Calculated properties

[PBEsol] Rb₄MoS₄ (P4̄3m), sheared by +3.6% between the [110] and [001] axes (remark: doubtful: the gap is so narrow that the bands may be inverted): harmonic mean of the directional hole effective masses = 1.981 m_0
[r2SCAN] Ca₂TeF₂ (P3̄m1), -1% (112̄0) biaxial strain (remark: doubtful): harmonic mean of the directional hole effective masses = 0.626 m_0
[rev-vdW-DF2] orthorhombic GeS, sheared by +5.4% between the [010] and [001] axes: harmonic mean of the directional hole effective masses = 0.397 m_0, optical transition energy (median) = 3.642 eV, energy difference ΔE with respect to the unstrained lattice = 8.382 meV/atom, shearing stress = 2.368 GPa; vs measured: unstrained GeS (orthorhombic layered, Pnma): hole mass = 1.59 m_e (along b, 77 K, ARPES)
[r2SCAN] Ga₂O₃ (C2/m) (remark: doubtful): harmonic mean of the directional hole effective masses = 2.144 m_0